Within PET-OMat-S (machine-learned potential), La1 Mn1 Mo1 O6 Tl1 (F-43m) (remark: without LO-TO splitting) is found to have a highest-frequency Γ mode without LO–TO splitting of 744 1/cm.
In experiments on TiNiSn (F-43m), the highest zone-centre phonon is 255 cm⁻¹ (Raman spectroscopy). half-Heusler TiNiSn (F-43m) was studied in SCAN (remark: without LO-TO splitting), where its highest-frequency Γ mode without LO–TO splitting equals 264 1/cm.
Measurements on Si0.5Ge0.5 (diamond-type random alloy, Fd-3m) find a highest zone-centre phonon of 490 cm⁻¹ (film, 300 K, Raman scattering). Ge1 Si1 (Pmna) ((001) plane strained biaxially by -1%) was studied in GFN1-xTB (tight binding) (remark: without LO-TO splitting), where its highest-frequency Γ mode without LO–TO splitting equals 446 1/cm.
Within DFT (PBE), a freestanding sheet of S1 Se1 Sn2 (remark: without LO-TO splitting) is found to have a highest-frequency Γ mode without LO–TO splitting of 262 1/cm.